DFT results

| crystal | symmetry | system | experimental value | theory | result |
|---|---|---|---|---|---|
| Ba2CoTaO6 (barium cobalt tantalum oxide) | Fm-3m, No. 225 | Sn at the Ta position, 1/4 substitution | - | r2SCAN | D(E) averaged from about 0.4 eV below to about 0.4 eV above EF 0.220 states/eV per atom; DOS spin polarization near EF -48.28 %; net spin magnetization integrated over the cell 16.88 μB; largest local spin magnetic moment μ_spin 3.182 μB |
| PdNiPtSi2 (palladium nickel platinum silicide) | Pmc2_1, No. 26 | - | - | r2SCAN | D(E) averaged from about 0.4 eV below to about 0.4 eV above EF 0.172 states/eV per atom; Hill-averaged shear modulus GH 41.04 GPa; VRH-averaged elastic modulus E 114.8 GPa; mixing energy relative to PdNi2Si2 and PdPt2Si2 in the P4/mbm structure 21.16 meV/atom; Hill-averaged Poisson ratio 0.398; longitudinal wave speed cL in a polycrystal 4.816 km/s |
| Mn-Ni-Pd-Cu compound Mn2Ni2PdCu | I4/mmm, No. 139 | - | - | PBEsol | D(E) averaged from about 0.4 eV below to about 0.4 eV above EF 0.624 states/eV per atom; DOS spin polarization near EF -2.54 %; largest local spin magnetic moment μ_spin 3.412 μB; mixing energy relative to Mn2Pd3Cu and Mn2Ni3Cu in the P4/mmm structure 37.97 meV/atom |
| FeCoNi4S8 (iron cobalt nickel sulfide) | I-4m2, No. 119 | neutral Co self-interstitial, 28-atom host supercell | - | r2SCAN | D(E) averaged from about 0.4 eV below to about 0.4 eV above EF 0.506 states/eV per atom |
| Co5NiCu2 | Pmm2 | - | - | r2SCAN+rVV10 | D(E) averaged from about 0.4 eV below to about 0.4 eV above EF 0.839 states/eV per atom; DOS spin polarization near EF -65.91 %; largest local spin magnetic moment μ_spin 1.957 μB |
| La2Pt3AgGe4 (lanthanum platinum silver germanide) | P-4m2, No. 115 | neutral Ge-on-Pt antisite (5-fold site), 30-atom host supercell | - | PBEsol | D(E) averaged from about 0.4 eV below to about 0.4 eV above EF 0.424 states/eV per atom |
| Ba-Pd-Zn compound Ba3Pd2Zn4 | C2/m, No. 12 | Li at the Zn position (next to 1 Pd and 2 Zn), 1/12 substitution | - | r2SCAN | D(E) averaged from about 0.4 eV below to about 0.4 eV above EF 0.604 states/eV per atom |
| Ti5VC3N3 | Pm | P substituting for N (next to 5 Ti and 1 V), 1 in 6 | - | PBEsol | D(E) averaged from about 0.4 eV below to about 0.4 eV above EF 0.369 states/eV per atom |
| Nb-Ir-Zn compound Nb5Ir4Zn | P4/mmm, No. 123 | neutral Nb vacancy (site 1 of 3), 40-atom host supercell | - | PBEsol | D(E) averaged from about 0.4 eV below to about 0.4 eV above EF 0.746 states/eV per atom |
| Ba4PtPdBr2 | P2/m | neutral Pt vacancy, 32-atom cell | - | r2SCAN | D(E) averaged from about 0.4 eV below to about 0.4 eV above EF 0.558 states/eV per atom |
| ordered Sn0.5Si3.5C | Cm, No. 8 | neutral C vacancy (next to 2 Si), 30-atom host supercell | - | GFN1-xTB (tight binding) | D(E) averaged from about 0.4 eV below to about 0.4 eV above EF 0.246 states/eV per atom |
| Ta-Ir-Zn compound Ta4Ir5Zn | P4/mmm, No. 123 | neutral Zn-on-Ta antisite (site 2 of 2), 40-atom host supercell | - | r2SCAN+SOC | D(E) averaged from about 0.4 eV below to about 0.4 eV above EF 0.619 states/eV per atom |
| Cu2PdSiTe4 | I-42m | neutral Si vacancy, 32-atom cell | - | r2SCAN | D(E) averaged from about 0.4 eV below to about 0.4 eV above EF 0.609 states/eV per atom |
| Co4Al3SiGe4 | I-42m, No. 121 | - | - | r2SCAN | D(E) averaged from about 0.4 eV below to about 0.4 eV above EF 0.587 states/eV per atom; mixing energy relative to CoSiGe and CoAlGe in the P4/nmm structure -4.032 meV/atom |
| Hf-Fe-Co compound Hf3FeCo2 | P-3m1, No. 164 | neutral Fe-on-Hf antisite (next to 7 Co and 1 Fe), 36-atom host supercell | - | r2SCAN+rVV10 | D(E) averaged from about 0.4 eV below to about 0.4 eV above EF 0.438 states/eV per atom; DOS spin polarization near EF 43.80 %; net spin magnetization integrated over the cell 16.64 μB; largest local spin magnetic moment μ_spin 3.303 μB |
| Sr-Mg-Au-Al compound Sr2MgAu3Al4 | P-4m2, No. 115 | neutral Mg-on-Au antisite (4-fold site), 30-atom host supercell | - | HSE06 | D(E) averaged from about 0.4 eV below to about 0.4 eV above EF 0.414 states/eV per atom |
| Ti3Ir2CuGaAl2 | Amm2, No. 38 | neutral Ti-on-Ir antisite, 27-atom host supercell | - | PBEsol | D(E) averaged from about 0.4 eV below to about 0.4 eV above EF 0.604 states/eV per atom |
| TiCuAl4 | I4/mmm | neutral Al-on-Cu antisite, 24-atom cell | - | PBEsol | D(E) averaged from about 0.4 eV below to about 0.4 eV above EF 0.731 states/eV per atom |
| D019 Fe3Ge | P63/mmc | - | ordered moment 2 μB (hexagonal kagome, Mn3Sn type, for Fe) | r2SCAN | D(E) averaged from about 0.4 eV below to about 0.4 eV above EF 0.534 states/eV per atom; DOS spin polarization near EF -19.96 %; largest local spin magnetic moment μ_spin 2.477 μB |
| Hf4Cr3C2N5 | R3m, No. 160 | - | - | TASK | D(E) averaged from about 0.4 eV below to about 0.4 eV above EF 0.348 states/eV per atom; DOS spin polarization near EF 53.95 %; largest local spin magnetic moment μ_spin 3.165 μB |
| In7N6As | P1, No. 1 | O at the N position (site 3 of 6), 1/12 substitution | - | HSE06 | D(E) averaged from about 0.4 eV below to about 0.4 eV above EF 0.061 states/eV per atom |
| Zr-Sn compound Zr5Sn3 | P6_3/mcm, No. 193 | Sb at the Sn position, 1/12 substitution | - | HISS | D(E) averaged from about 0.4 eV below to about 0.4 eV above EF 0.438 states/eV per atom |
| χ-WCo3 | - | Ti at the W position, 1/6 substitution | - | MS-PBEl | D(E) averaged from about 0.4 eV below to about 0.4 eV above EF 0.584 states/eV per atom; DOS spin polarization near EF 1.50 %; net spin magnetization integrated over the cell 7.934 μB; largest local spin magnetic moment μ_spin 0.610 μB |
| Hf-Rh-Ni-Zn compound HfRhNiZn | I-4m2, No. 119 | - | - | BLYP | D(E) averaged from about 0.4 eV below to about 0.4 eV above EF 0.409 states/eV per atom |